hcp Tl was studied in rev-vdW-DF2, where its compression modulus equals 31 GPa. As measured, Tl (P63/mmc) has a bulk modulus of 35.9 GPa (hcp).
Within PBE+D3, rocksalt HfN (space group Fm3̄m) is found to have a compression modulus of 278 GPa. As measured, HfN (Fm-3m) has a bulk modulus of 260 GPa.
rock-salt CsH (space group Fm-3m) was studied in DFT-r2SCAN, where its compression modulus equals 10 GPa. As measured, it has a bulk modulus of 8 GPa (NaCl structure).
Within r²SCANh, rutile GeO₂ (space group P4₂/mnm) is found to have a compression modulus of 265 GPa. Experimentally, it has a bulk modulus of 259 GPa (single crystal, ultrasonics).
Within PBE0, Reuss's bound, as under hydrostatic pressure, orthorhombic BaV₂O₆·H₂O (space group P2₁2₁2₁) is found to have a compression modulus of 26 GPa.
zircon (ZrSiO₄) was studied in r²SCAN, Reuss's bound at 300 K, where its compression modulus equals 217 GPa. As measured, it has a bulk modulus of 227.9 GPa (zircon, single crystal, 298 K, adiabatic, nonmetamict).
bixbyite In2O3 (space group Ia-3) was studied in r²SCAN+D3, where its compression modulus equals 173 GPa. Experiment gives it a bulk modulus of 178.9 GPa (cubic).
orthorhombic KCN (space group Pmmn) was studied in HSE06+D3, Reuss's bound, as under hydrostatic pressure, where its compression modulus equals 18 GPa. Experimentally, KCN (NaCl type, Fm-3m) has a bulk modulus of 14.3 GPa.